[r²SCAN] molybdenum: bulk modulus = 275 GPa [experimental value: bulk modulus = 261.2 GPa]
[PET-OMAD-S (machine-learned potential)] Ti4VC5 (space group R-3m, No. 166): bulk modulus = 264 GPa
[LDA] Pb2SSe (space group C2/m, No. 12): bulk modulus = 62 GPa
[GGA-PBE] Al2PAs (space group P-4m2, No. 115): bulk modulus = 75 GPa
[PET-OMat-S (machine-learned potential)] ThGa (space group Cmcm, No. 63), on the lattice of ThAl: bulk modulus = 66 GPa
[GGA-PBEsol] Ba3GeSe4 (space group P4/mmm, No. 123): bulk modulus = 42 GPa
[GGA-PBE] Hg2ZnTe3 (space group C2, No. 5): bulk modulus = 16 GPa
[MACE-MPA-0 (machine-learned potential)] SbO (space group Pm-3m, No. 221): bulk modulus = 120 GPa
[PET-OMat-S (machine-learned potential)] PdAgSn8 (space group C222, No. 21): bulk modulus = 45 GPa
[SevenNet-l3i5 (machine-learned potential)] ThZnSe3 (space group Cmcm, No. 63): bulk modulus = 68 GPa
[GGA-PBEsol] GaAlPSb (space group P3m1, No. 156), on the lattice of GaAlAsSb: bulk modulus = 48 GPa
[MACE-MPA-0 (machine-learned potential)] Ir2NiSi6 (space group Immm, No. 71): bulk modulus = 174 GPa
[SevenNet-l3i5 (machine-learned potential)] Sn2Si3Ge5 (space group I-4m2, No. 119): bulk modulus = 66 GPa
[GGA-PBEsol] lithium niobate-type magnesium titanate: bulk modulus = 171 GPa [experimental value: MgTiO3 (R-3): bulk modulus = 161 GPa (single crystal, high-pressure single-crystal X-ray diffraction)]
[SevenNet-l3i5+D3(BJ) (machine-learned potential)] InGa3S4 (space group P3m1, No. 156): bulk modulus = 33 GPa
[GGA-PBE] In2GaAlN4 (space group P-42m): bulk modulus = 149 GPa